Be2SnGeAs4 in I-4, Ga_Ge, 1 in 4 by PET-OMat-S+D3(BJ) (machine-learned potential) → ΔE_sub -0.27 eV
Y7Pd2S2, film, in (010) orientation,, about 15 Å thick (on the ordered crystal's own axes) by HSE → vacuum work function 3.68 eV
Rb2VCl3F in Immm by MACE-MPA-0 (machine-learned potential) (remark: not the ground state; without LO-TO splitting) → maximum zone-center phonon frequency (no LO-TO splitting) 326 1/cm
Ga5Al3P5As3 in Pm, S_P (site 5 of 5), 1 in 10 by r²SCAN → ΔE_sub 0.33 eV
Rb2SiF6 (rubidium hexafluorosilicate) in Fm-3m, (110) surface plane, 8.9 Å film by r²SCAN → conduction band minimum below the vacuum level 0.89 eV
layered perovskite Li2SrTa2O7 in I4/mmm, F_O (5-fold site), 1 in 14 by r²SCAN → length of lattice vector a 3.969 angstrom, c-axis lattice parameter 17.88 angstrom, average distance from the dopant site to its 5 nearest neighbors 2.099 angstrom, relative change in mean atomic volume -0.582 %
AgAuPdSn in P3m1 by r²SCAN+D3(BJ)+SOC → D(E) averaged from about 0.2 eV below to about 0.2 eV above EF 0.313 states/eV per atom, mean carrier speed at the Fermi energy 7.423 10⁵ m/s
Pt2Cu3Al4 in P2/m, neutral Cu vacancy (next to 5 Al, 2 Cu and 3 Pt), 36-atom cell, from the pure elements by HSE (remark: doubtful: it includes the strain energy of another functional's geometry) → ΔEf 0.45 eV
LiZnCl3 in Cmc21, two-dimensional crystal, 1 layer by r²SCAN+D3(BJ) → IP 8.17 eV
V4MoPt5 in P4/mmm by r²SCAN → theoretical band gap 0.00 eV
CoPtGe4 in R-3m, (11-20) surface, 6.1 Å film by GGA-PBEsol → D(E) averaged from about 0.2 eV below to about 0.2 eV above EF 0.639 states/eV per atom
HfTi4C2N3(001) slab in C2/m, 19.3 Å film by HSE → theoretical band gap 0.00 eV
Sc2Ti2N3 in P-1, C substituting for N (next to 4 Sc and 2 Ti), 1 in 15 by HSE → D(E) averaged from about 0.4 eV below to about 0.4 eV above EF 0.294 states/eV per atom
Zr2SSe3, sheet by r²SCAN → length of lattice vector a 3.781 angstrom, lattice constant b 6.546 angstrom, height difference Δz between the highest and lowest atoms 3.162 angstrom
K2Pd3Te4 in Fmmm by HSE → theoretical band gap 0.83 eV
Hf2ZrTiS8 in P3m1, neutral S vacancy (site 5 of 8), 36-atom cell, from the pure elements by rVV10 → ΔEf 4.01 eV
NbW2Mo4(100) slab in Fmmm, 6.3 Å film by HSE → theoretical band gap 0.00 eV
Ba2MgBi2 in Cmc21 by MS-PBEl → effective mass of electrons 0.10 m₀
Ti7VC2N6 in P1, neutral Vac_Ti (site 7 of 7), 32-atom cell by LDA → D(E) averaged from about 0.4 eV below to about 0.4 eV above EF 0.380 states/eV per atom
Ca2Ag5Zn5 in Pmmm, neutral V_Ca (next to 10 Ag and 8 Zn), 24-atom cell, from the pure elements by GGA-PBEsol → ΔEf 2.77 eV
SrPtCuAs2 in P4/nmm, (100) surface, 4.3 Å film by GGA-PBEsol → vacuum work function 3.71 eV
Ge5Si5C2 in P1, neutral Ge vacancy (site 2 of 5), 48-atom cell by HSE → D(E) averaged from about 0.4 eV below to about 0.4 eV above EF 0.123 states/eV per atom
L12 PdCu3 in Pm-3m, Ir_Cu, 1 in 24 by r²SCAN → ΔE_sub 0.94 eV
Nb2Ni7 in C2/m by r²SCAN → enthalpy of formation -0.24 eV/atom
YCr6Ge6 in P6/mmm, (10-11) surface, 7.7 Å film by r²SCAN (remark: doubtful) → theoretical band gap 0.00 eV; vs measured: bulk YCr6Ge6 (P6/mmm): band gap 0 eV (a metal, no gap)
Au3Al2 in Pnma, (100) surface, 6.0 Å film by r²SCAN → surface formation energy 1.04 J m⁻²
Ba2PdCuAl6 in R-3m by r²SCAN → D(E) averaged from about 0.4 eV below to about 0.4 eV above EF 0.273 states/eV per atom
CoPd2(001) slab in I4/mmm, 16.6 Å film by HSE → vacuum work function 4.71 eV
TiTaAlC in P-6m2, B_C, 1 in 8 by r²SCAN+SOC (remark: doubtful: it includes the strain energy of another functional's geometry) → ΔE_sub 0.94 eV
B20 ruthenium monosilicide by PBEsol+DMFT → largest lasting magnetic moment of any d shell in the paramagnetic regime 0.054 Bohr magnetons, instantaneous d-shell moment (maximum over sites) 1.418 Bohr magnetons
Cu3Se2Cl2 in I213 by GGA-PBEsol → enthalpy of formation -0.17 eV/atom
TiV4Cr(010) slab in C2/m, 6.2 Å film by HSE → D(E) averaged from about 0.2 eV below to about 0.2 eV above EF 0.863 states/eV per atom